Computed values

Task: estimate the r2SCAN meta-GGA result for copper at the cobalt position (CuCo) (next to 4 Co and 8 Pt) in FeCo3Pt4 (No. 139) (1 in 12).
Answer: DOS near EF (about ±0.4 eV) 0.641 states/eV per atom, spin polarization near the Fermi level -53.43 %, total magnetic moment per cell 40.77 Bohr magnetons and largest local spin magnetic moment μ_spin 3.291 Bohr magnetons

Task: estimate the r2SCAN meta-GGA result for lead at the yttrium position (PbY) in ThSi2-type yttrium disilicide (No. 141) (1 in 10) (remark: doubtful: it includes the strain energy of another functional's geometry).
Answer: substitution energy E_sub 3.9 eV

Q: What does r2SCAN+D3(BJ) give for a (11-20) slab of MgTi2C (No. 166) (9.2 Å film)?
A: The work function Φ is 3.3 eV.

Q: What does PET-OMat-S (machine-learned potential) give for Cs2RbCr3Se6 (No. 8)?
A: The cell volume per atom is 26 Å^3/atom.

Task: estimate the r2SCAN+rVV10 result for PdGeS2Te (No. 12).
Answer: formation energy per atom -0.4 eV atom⁻¹

Task: estimate the r2SCAN meta-GGA result for a (110) slab of ordered FeGa0.2Al0.8 (No. 123) (4.0 Å film) (remark: doubtful).
Answer: work function Φ 4.5 eV

Q: What does r2SCAN meta-GGA give for Br substituting for O (site 3 of 3) in Ba5Ta4O15 (P-3m1) (1 in 15)?
A: The a-axis length is 6.023 Å, the c is 12.12 Å, the average distance from the dopant site to its nearest neighbor is 2.564 Å and the ΔV/V (per-atom volumes) is 7.429 %.

Task: estimate the DFT (PBEsol) result for Hf substituting for In in Mg2CuInSe4 (Cm) (1 in 6) (remark: doubtful).
Answer: substitution energy E_sub -0.5 eV

Q: What does r2SCAN meta-GGA give for a neutral N vacancy in TiTaAlN (P-6m2) (32-atom cell, from the pure elements) (remark: doubtful)?
A: The ΔEf is 3.2 eV.

Task: estimate the MS0 result for a neutral scandium vacancy defect (VSc) (13-fold site) in Mg3Sc4Rh (No. 123) (32-atom cell, from the pure elements) (remark: doubtful: it includes the strain energy of another functional's geometry).
Answer: ΔEf 2.0 eV

Q: What does DFT (PBEsol) give for a (001) slab of ordered Mg0.2Cd0.8O (No. 87) (9.2 Å film)?
A: The CBM depth below vacuum is 4.6 eV.

Task: estimate the BEEF-vdW result for Ru3Co4Rh (Pmm2) (remark: doubtful: it includes the strain energy of another functional's geometry).
Answer: formation energy per atom 0.1 eV atom⁻¹

Task: estimate the HISS+SOC result for tetragonal BaNi2P4 (remark: doubtful).
Answer: DOS near EF (about ±0.4 eV) 0.237 states/eV per atom

Q: What does DFT (PBEsol) give for tin at the indium position (SnIn) (site 1 of 3) in Ti6TaIn5 (No. 65) (20% Sn)?
A: The DOS near EF (about ±0.4 eV) is 0.927 states/eV per atom.

Q: What does HSE12 give for BaIn2Te4 (P4/nbm)?
A: The calculated minimum direct band gap is 1.872 eV.

Q: What does BEEF-vdW give for Y3Sc7 (No. 12) (remark: doubtful: it includes the strain energy of another functional's geometry)?
A: The formation energy per atom is 0.1 eV atom⁻¹.

Task: estimate the DFT (PBEsol) result for tellurium at the indium position (TeIn) in chalcopyrite copper indium diselenide (1 in 8).
Answer: substitution energy E_sub 2.4 eV

Task: estimate the DFT (PBEsol) result for a neutral gallium vacancy defect (VGa) (site 3 of 3) in Ga3Al3AsSb5 (No. 6) (24-atom cell, from the pure elements) (remark: doubtful).
Answer: ΔEf 2.0 eV

Q: What does r2SCAN meta-GGA give for K substituting for Sr in SrMg6Al2 (P4/mmm) (1 in 4)?
A: The DOS near EF (about ±0.4 eV) is 0.384 states/eV per atom.

Q: What does r2SCAN meta-GGA give for Al4GaN3As2 (No. 1)?
A: The cell volume per atom is 15 Å^3/atom.

Task: estimate the TM result for ScZr2InN (P4/mmm).
Answer: DOS near EF (about ±0.4 eV) 0.658 states/eV per atom

Experiment gives SrTiO3 (I4/mcm) a band gap of 3.26 eV (perovskite, single crystal, 3 K, optical absorption).
Q: What does BLYP+U give for tetragonal STO?
A: The calculated maximum gap around the Fermi energy is 2.311 eV and the calculated energy of the lowest unoccupied state relative to the highest occupied state is 2.311 eV.

Q: What does HSE06 hybrid DFT give for a (110) slab of V3GaC (No. 63) (5.7 Å film)?
A: The work function Φ is 3.5 eV.

Q: What does r2SCAN meta-GGA give for a (11-20) slab of 211 MAX phase Ta2AlC (6.1 Å film)?
A: The average nearest-neighbor distance is 2.238 Å, the film thickness (nucleus to nucleus) is 4.584 Å and the minimum atomic pair distance r_min is 2.046 Å.